Q: What does DFT-PBEsol give for WTaN2 in P3m1?
A: The V/N is 12 Å3/atom.

Task: estimate the PET-OMAD-S (machine-learned potential) result for KLaTi2O6 in P4/mmm, No. 123 (P4/mmm-ordered, unlike-pair fraction 33%).
Answer: V/N 12 Å3/atom

As measured, NaMgF3 (Pnma) has a volume of 11.18 Å³/atom (150 K, diffraction).
Q: What does DFT (r2SCAN) give for NaMgF3 in Pnma?
A: The V/N is 11 Å3/atom.

Measurements on unstrained CuP2 (P21/c) find a volume of 16.14 Å³/atom (diffraction).
Q: What does SevenNet-l3i5+D3(BJ) (machine-learned potential) give for CuP2 in P21/c, No. 14 (+1% (010) biaxial strain)?
A: The V/N is 15 Å3/atom.

Q: What does DFT-PBEsol give for Pt2TlZn in P4/mmm, No. 123?
A: The V/N is 16 Å3/atom.

Q: What does vdW-DF-C09 give for Sb10S3 in R-3m, No. 166?
A: The V/N is 28 Å3/atom.

Task: estimate the MACE-MPA-0 (machine-learned potential) result for CoV2 in Fm-3m, No. 225.
Answer: V/N 14 Å3/atom

In the lab, CuO (C2/c) shows a volume of 10.13 Å³/atom (diffraction).
Task: estimate the PET-OMat-S (machine-learned potential) result for rocksalt CuO.
Answer: V/N 10 Å3/atom

Task: estimate the DFT-PBEsol result for Si2CGe in Pm, No. 6.
Answer: V/N 16 Å3/atom

Task: estimate the SevenNet-0 (machine-learned potential) result for TaMnFe4 in P63mc, No. 186.
Answer: V/N 12 Å3/atom

Task: estimate the PBE+D3(BJ) result for NaCu3O2 in R-3m, No. 166 (at a pressure of 2.5 GPa).
Answer: V/N 14 Å3/atom

Task: estimate the LAK result for LaRu2P2 in I4/mmm, No. 139 (+2.4% (110) biaxial strain).
Answer: V/N 19 Å3/atom

Q: What does rev-vdW-DF2 give for Ge2As2STe4 in R3m, No. 160 (-1% (0001) biaxial strain)?
A: The V/N is 26 Å3/atom.

Q: What does DFT-PBEsol give for ZnSnO2 in Pm (at 16 GPa)?
A: The V/N is 13 Å3/atom.

Experiment gives Mo (Im-3m) a volume of 15.57 Å³/atom (diffraction).
Q: What does DFT-PBEsol give for Mo?
A: The V/N is 15 Å3/atom.

Task: estimate the PET-OMAD-S (machine-learned potential) result for Bi5Sb3S12 in Pm, No. 6.
Answer: V/N 24 Å3/atom

Q: What does GFN1-xTB (tight binding) give for InGa6YN8 in P-42m, No. 111?
A: The V/N is 13 Å3/atom.

Task: estimate the DFT-PBE result for Ga3P2As in Imm2, No. 44 (uniaxial [001] strain of -2.4%).
Answer: V/N 22 Å3/atom

Q: What does DFT (LDA) give for Y2GaP3 in P-6m2, No. 187?
A: The V/N is 20 Å3/atom.

Task: estimate the DFT-PBEsol result for NiPtGeSi in Pmn21, No. 31.
Answer: V/N 14 Å3/atom

Experimentally, ZnO (P63mc) has a volume of 11.90 Å³/atom (293 K, diffraction).
Q: What does DFT (r2SCAN) give for rocksalt ZnO in Fm-3m, No. 225 (remark: doubtful)?
A: The V/N is 10 Å3/atom.

Task: estimate the DFT-PBE result for MgCuPCl in I-4m2, No. 119.
Answer: V/N 19 Å3/atom

Task: estimate the PET-OMAD-S (machine-learned potential) result for HfTi2NbSi8 in Pm, No. 6.
Answer: V/N 15 Å3/atom

Measurements on ZrH2 (I4/mmm) find a volume of 9.25 Å³/atom (diffraction).
Task: estimate the DFT-PBEsol result for δ-ZrH2 in Fm-3m, No. 225.
Answer: V/N 9 Å3/atom